{"formula": "MgZn7S4Se4", "sg": "P1", "xc": "hybrid DFT (HSE06)", "calculated largest gap near EF [eV]": 2.832, "calculated highest occupied to lowest unoccupied eigenvalue gap [eV]": 2.832}
{"formula": "Ga7BAs4Sb4", "sg": "#38", "case": "indium dopant on a gallium site (site 3 of 5), 1-in-14 replacement", "xc": "PBEsol0", "calculated largest gap near EF [eV]": 1.231, "calculated highest occupied to lowest unoccupied eigenvalue gap [eV]": 1.231}
{"formula": "Sr3SiO5 (tristrontium silicate)", "sg": "#130", "case": "bismuth dopant on a strontium site (6-fold site), 1-in-12 replacement", "xc": "hybrid DFT (HSE06)", "calculated largest gap near EF [eV]": 2.342, "calculated highest occupied to lowest unoccupied eigenvalue gap [eV]": 1.751, "total spin moment per cell [Bohr magnetons]": 1, "largest local spin magnetic moment μ_spin [Bohr magnetons]": 0.215}
{"formula": "ordered Y3Sc0.5Al0.5N4", "sg": "#166", "case": "neutral yttrium-site vacancy (site 1 of 3), cell size N_atoms = 48", "xc": "hybrid DFT (HSE06)", "remark": "doubtful: the moment doesn't fit the electron count, so bands are partly filled on this k-mesh", "calculated largest gap near EF [eV]": 1.261, "calculated highest occupied to lowest unoccupied eigenvalue gap [eV]": 0.000, "total spin moment per cell [Bohr magnetons]": 2.5, "largest local spin magnetic moment μ_spin [Bohr magnetons]": 0.456}
{"formula": "cesium lithium gallium oxide Cs2Li3GaO4", "sg": "#72", "xc": "evGW0@PBEsol", "calculated largest gap near EF [eV]": 6.197, "calculated highest occupied to lowest unoccupied eigenvalue gap [eV]": 6.197}
{"formula": "Ga3Al3P4Sb2", "sg": "#8", "case": "neutral antimony-on-phosphorus antisite defect (site 3 of 4), cell size N_atoms = 36", "xc": "DFT (PBEsol)", "calculated largest gap near EF [eV]": 0.754, "calculated highest occupied to lowest unoccupied eigenvalue gap [eV]": 0.754}
{"formula": "ordered Hg0.5Zn0.5C2N2Se2", "sg": "#82", "case": "silicon dopant on a carbon site, 1-in-8 replacement", "xc": "DD-r2SCANH", "calculated largest gap near EF [eV]": 3.930, "calculated highest occupied to lowest unoccupied eigenvalue gap [eV]": 3.930}
{"formula": "ScAlTa2O8", "sg": "P2/m", "case": "Zn substituting for Al, 1 in 4", "xc": "hybrid DFT (HSE06)", "remark": "doubtful: the moment doesn't fit the electron count, so bands are partly filled on this k-mesh", "calculated largest gap near EF [eV]": 3.639, "calculated highest occupied to lowest unoccupied eigenvalue gap [eV]": 0.000, "total spin moment per cell [Bohr magnetons]": 0.501, "largest local spin magnetic moment μ_spin [Bohr magnetons]": 0.040}
{"formula": "thallium gold oxide TlAu3O6", "sg": "#12", "xc": "rVV10", "calculated largest gap near EF [eV]": 0.817, "calculated highest occupied to lowest unoccupied eigenvalue gap [eV]": 0.817}
{"formula": "sodium barium bismuth oxide NaBa3BiO6", "sg": "#167", "case": "lithium dopant on a sodium site, 1-in-4 replacement", "xc": "hybrid DFT (HSE06)", "calculated largest gap near EF [eV]": 3.550, "calculated highest occupied to lowest unoccupied eigenvalue gap [eV]": 3.550}
{"formula": "BaGaBO3F2", "sg": "P63/m", "case": "Y substituting for Ba, 1 in 6", "xc": "hybrid DFT (HSE06)", "calculated largest gap near EF [eV]": 6.472, "calculated highest occupied to lowest unoccupied eigenvalue gap [eV]": 0.000}
{"formula": "Cu2ZnSiSe4", "sg": "Pmn21", "case": "Au substituting for Cu, 1 in 8", "xc": "DD-PBE0", "calculated largest gap near EF [eV]": 1.303, "calculated highest occupied to lowest unoccupied eigenvalue gap [eV]": 1.303, "experimental value": "Cu2ZnSiSe4 (Pmn21): band gap = 2.35 eV (roughly, a direct gap, at room temperature, by electrolyte electroreflectance, on a single crystal)"}
{"formula": "delafossite silver aluminate", "sg": "#166", "xc": "WC", "calculated largest gap near EF [eV]": 1.442, "calculated highest occupied to lowest unoccupied eigenvalue gap [eV]": 1.442, "experimental value": "optical gap = 3.6 eV (powder, diffuse reflectance)"}
{"formula": "tetradymite (Bi2Te2S)", "sg": "#166", "case": "arsenic dopant on a tellurium site, 1-in-14 replacement", "xc": "mBEEF", "calculated largest gap near EF [eV]": 0.438, "calculated highest occupied to lowest unoccupied eigenvalue gap [eV]": 0.000, "experimental value": "undoped Bi2Te2S (R-3m): band gap = 0.22 eV (polycrystal, from the Seebeck coefficient against temperature)"}
{"formula": "Al3PAsSb", "sg": "#156", "xc": "hybrid DFT (HSE06)", "calculated largest gap near EF [eV]": 1.085, "calculated highest occupied to lowest unoccupied eigenvalue gap [eV]": 1.085}
{"formula": "ordered WS0.25Te1.75", "sg": "#156", "xc": "hybrid DFT (HSE06)", "calculated largest gap near EF [eV]": 0.473, "calculated highest occupied to lowest unoccupied eigenvalue gap [eV]": 0.473}